PBEsol predicts that Ba2PtCuSb2 (P-6m2) has a min. optical phonon freq. at Γ (imag. as negative) of 38.85 1/cm, a phonon contribution to the c-axis resistivity at 300 K of 3923 μΩ·cm and a mean free path of electrons at 300 K of 7.609 nm.
HSE06+D3(BJ) predicts that γ-GaSe (R3m) (remark: doubtful: it includes the strain energy of another functional's geometry) has an E_form of -0.67 eV per atom. As measured, GaSe (phase not stated) has a formation enthalpy of -161.2 kJ/mol, or -0.8354 eV/atom.
B3PW91 predicts that HgTe (F-43m) (uniaxial strain ε = -1.5% along [110]) has an applied uniaxial stress (σ > 0 for tension) of -0.618 GPa.
r2SCAN gives ordered Si0.5Ge0.25Sn0.25 (P3m1) (at a pressure of 1 GPa) a D(E) averaged from about 0.2 eV below to about 0.2 eV above EF of 0.079 states/eV per atom.
PET-OMAD-S (machine-learned potential) predicts that In2BiSbTe4 (P2/m) has a B0 of 39 GPa.
optB88-vdW gives Ag2CuPS4 (I-4) (remark: doubtful: it includes the strain energy of another functional's geometry) an E_form of -0.30 eV per atom.
PET-MAD-S 1.6 (machine-learned potential) gives Zr3Ir2AgAl3 (P-62m) a stiffness matrix element C44 of 100.9 GPa, a ν (Hill average) of 0.324, an aggregate compressional wave velocity VP of 4.934 km s⁻¹, a polycrystalline transverse sound velocity of 2.516 km s⁻¹ and a Debye temperature (elastic) of 322.6 K.
PBEsol predicts that In5N4Sb (I-4) has a B0 of 103 GPa.
SOGGA predicts that Mg2SiO4 (P-3m1) has an E_form of -2.80 eV per atom. Measurements on Mg2SiO4 (Pnma) find a formation enthalpy of -2177 kJ/mol, or -3.223 eV/atom (298 K, Kubaschewski's thermochemical tables).
AM05 gives V2Ga (I4/mmm) a D(E) averaged from about 0.2 eV below to about 0.2 eV above EF of 0.907 states/eV per atom and a mean magnitude of the group velocity on the Fermi surface of 2.674 10⁵ m/s.
r2SCAN+rVV10+SOC gives ordered Mg0.5Hg0.5C2N2S2 (I-4) (remark: doubtful: it relaxed to a cell whose proportions differ from the given one's by over 8%) a cell volume per atom of 18.6 Å3/atom.
M06-SX gives MgTl2Se4 (R-3m) a computed electronic band gap of 0.95 eV.
rev-vdW-DF2 gives Heusler Pd2InMg a cell volume per atom of 16.9 Å3/atom.
DSH gives NaLiSeO4 (I-4) a computed Eg (direct) of 9.631 eV.
DD-RSH-CAM predicts that SnSe2 (I-42d) (uniaxial strain ε = -3% along [110]) has a computed Eg (direct) of 2.647 eV. Experimentally, unstrained SnSe2 (CdI2 type, P-3m1) has a smallest direct gap of 1.97 eV (single crystal, 77 K, allowed direct transitions, optical absorption edge).
r2SCAN gives AgSbSn2 (P4/mmm) an E_form of 0.25 eV per atom.